Simulation summary

[RPBE] Na3As-type Na3Sb: volume = 31 Å³ per atom; vs experiment: volume 29.48 Å³/atom (diffraction)
[PET-OMAD-S+D3(BJ) (machine-learned potential)] As1 Hf1 I1 (space group P3m1, No. 156), biaxial ε∥ = -1%, (0001) plane: volume = 25 Å³ per atom
[GGA-PBE] Bi1 O6 Pb2 Sc1 (space group Fm-3m, No. 225), at the lattice parameters of ScPb2TaO6 (remark: doubtful): calculated smallest direct gap = 2.265 eV
[LDA] Ge1 S2 Sn1 (space group Pmn2_1, No. 31): bulk modulus = 46 GPa
[PET-MAD-S 1.6 (machine-learned potential)] Hf2SeSCl4 (space group P4/mmm) (remark: without LO-TO splitting): highest zone-center phonon = 489 cm⁻¹
[r²SCAN] Hf4Se3S3Te2, sheet (remark: doubtful): work function = 5.0 eV
[GFN1-xTB (tight binding)] Mo1 Se4 W1 (space group Pmmn, No. 59): lowest optical phonon at the zone centre (negative if imaginary) = 20.85 cm⁻¹
[GGA-PBE] Mg1 O7 Si2 Sn1 (space group C2, No. 5), +2.25% shear deformation between [001] and [010]: energy relative to the unstrained cell = 1.796 meV/atom, shear stress = 2.197 GPa
[PW91] S8 Sn1 Ti2 Zr1, freestanding sheet, +2% in-plane biaxial strain: ionization energy = 6.3 eV
[MACE-MPA-0 (machine-learned potential)] Ni1 Pt1 Ru2 Si4 (space group Pm, No. 6): volume = 14 Å³ per atom
[LDA] Al2 Bi1 Ni4 Sb1 (space group Pm, No. 6), -0.5% uniaxial strain parallel to [001]: density of states within about 0.2 eV of the Fermi level = 0.393 states/eV per atom, energy relative to the unstrained cell = 0.112 meV/atom, uniaxial stress, positive in tension = -0.495 GPa
[LAK] Hf1 O8 Si1 Ti2 (space group Pmmm, No. 47), under an applied pressure of 7.5 GPa: volume = 10 Å³ per atom
[PET-OMAD-S (machine-learned potential)] Sn2SSe3 (space group P-3m1) (remark: doubtful: it includes the strain energy of another functional's geometry): formation energy = -0.2 eV per atom
[PET-OMat-S (machine-learned potential)] Al3 Ni4 Ti1 (space group Im-3m, No. 229): shear modulus (Hill average) = 61.79 GPa, Young's modulus (Hill average) = 163.7 GPa, elastic constant C11 = 200.8 GPa, elastic constant C12 = 133.1 GPa, elastic constant C44 = 92.35 GPa, Poisson's ratio (Hill average) = 0.325
[GGA-PBEsol] As7 Ni12 Y2 (space group P-6, No. 174): calculated band gap = 0.0 eV
[GGA-PBEsol] Ag1 In1 S1 Te1 (space group I2_12_12_1, No. 24), -1.5% uniaxial strain parallel to [010]: volume = 28 Å³ per atom
[LDA] TiAuCu2 (space group P4/mmm), -3% biaxial strain in the (001) plane: magnetic moment = 0.0 μB per atom
[MACE-MPA-0 (machine-learned potential)] Au2Ga (space group P63/mmc): volume = 18 Å³ per atom; vs experiment: Au2Ga (Cmc21): volume 16.81 Å³/atom (diffraction)
[GGA-PBE] Cd1 S3 Zn2 (space group I-4m2, No. 119), biaxial ε∥ = +1%, (001) plane: strain normal to the (001) plane = -1.218 %
[PBE+U] RbEuBr3 (space group Cmcm): magnetic moment = 1.4 μB per atom
[MACE-MPA-0 (machine-learned potential)] B1 In1 N2 (space group P3m1, No. 156): lowest optical phonon at the zone centre (negative if imaginary) = 205.2 cm⁻¹
[LDA+SOC] Ge2SeTe, sheet, +1% uniaxial strain in its plane, at right angles to a shortest lattice vector: electron affinity = 3.9 eV
[LDA] CuAu-ordered AgInSe2, biaxial ε∥ = +1.5%, (110) plane: volume = 27 Å³ per atom; vs experiment: unstrained AgInSe2 (I-42d): volume 27.27 Å³/atom (diffraction)
[HSEsol] Ge5 S1 Se1 Te3 (space group Cm, No. 8), +2% uniaxial strain parallel to [010]: calculated smallest direct gap = 0.915 eV
[WC] S2 Zr1, freestanding sheet, uniaxial ε = +0.75% along the shortest lattice translation: lowest optical phonon at the zone centre (negative if imaginary) = 151.5 cm⁻¹
[r²SCAN] antiperovskite Co3InN, spin polarization neglected: density of states within about 0.4 eV of the Fermi level = 1.134 states/eV per atom
[GGA-PBE] O6 Sr2 Ti1 Zr1 (space group P4/mmm, No. 123): lowest optical phonon at the zone centre (negative if imaginary) = -273.9 cm⁻¹
[GGA-PBEsol] La1 Mg1 O4 Sc1 (space group I4mm, No. 107): calculated band gap = 2.7 eV
[PBE+D3(BJ)] S5 Se1 Sn3 (space group P3m1, No. 156), +1% uniaxial strain parallel to [11-20]: hole mass (harmonic mean over directions) = 0.549 m_e, energy relative to the unstrained cell = 0.738 meV/atom, uniaxial stress, positive in tension = 1.047 GPa
[r²SCAN] Al8 N1 P7 (space group R3m, No. 160) (remark: doubtful: it includes the strain energy of another functional's geometry): formation energy = -0.7 eV per atom
[GGA-PBEsol] CrVCN (space group P4/mmm) (remark: without LO-TO splitting): highest zone-center phonon = 572 cm⁻¹
[EAM (force field)] fluorite-type Al2Cu, biaxial ε∥ = -2%, (001) plane (remark: without LO-TO splitting): highest zone-center phonon = 351 cm⁻¹